Simulation summary

Calculations on RbNa2AuS2 [C2/m] with HSE06 yield a magnetic moment of 0.00 μB/atom.
With r2SCAN, we obtain for FeGaAs2 [I-42d] a largest atomic moment of 3.31 μB, a magnetisation of 0.00 T and a lead of parallel spins over the best other order of -380 meV per magnetic atom.
Calculations on Li2WO4 [I-42d] with HSE06 yield a volume of 12.7 Å³/atom. Measurements on Li2WO4 (C2/c) find a volume of 10.36 Å³/atom (diffraction).
Calculations on the (110) surface of W3Tc [Pm-3n] with r2SCAN yield a surface energy of 3.67 J/m2.
Calculations on SrPdSi [No. 198] with r2SCAN yield a computed band gap of 0.00 eV.
With r²SCAN+rVV10, we obtain for Li3LaI3Br3 [P1] a volume of 31.2 Å³/atom.
With r2SCAN, we obtain for Pt₃Te₂Se₄ [No. 12] a formation energy of -0.43 eV/atom.
With r2SCAN, we obtain for CsCl-type MnHg a volume of 18.2 Å³/atom. Experimentally, it has a volume of 18.38 Å³/atom (diffraction).
Calculations on NaCuS [Fddd] with HSE06 yield a computed band gap of 3.07 eV.
With PBE, we obtain for Hf₅GeC₄ [No. 194] a density of 12.03 g/cm³, an energy above competing phases of 1 meV/atom, a cohesive energy of 7.61 eV/atom and a states at Fermi level of 0.24 per eV per atom.
Calculations on NaGaH2 [Pnma] with r2SCAN yield a mean energy to give off all its H2 of 0.48 eV per molecule and a mass that it can give off as H2 of 2.13 %.
With r2SCAN, we obtain for ThGeO₄ [No. 125] a density of 8.08 g/cm³, an energy above competing phases of 30 meV/atom and a cohesive energy of 6.52 eV/atom. As measured, ThGeO4 (scheelite (α), I41/a) has a density of 7.98 g/cm³ (directly measured density).
With r²SCAN+U, we obtain for BaCoSiO₄ [No. 6] a largest atomic moment of 2.42 μB, a magnetisation of 0.00 T and a lead of parallel spins over the best other order of -29.5 meV per magnetic atom.
With HSE06+D3, we obtain for ZnSc₂Se₄ [No. 227] a magnetic moment of 0.00 μB/atom.
Calculations on Cs₂KAg₃Sb₂ [No. 166] with r2SCAN yield a formation energy of -0.38 eV/atom.
Calculations on Mg2SeS [R-3m] with HSEsol yield a volume of 18.6 Å³/atom.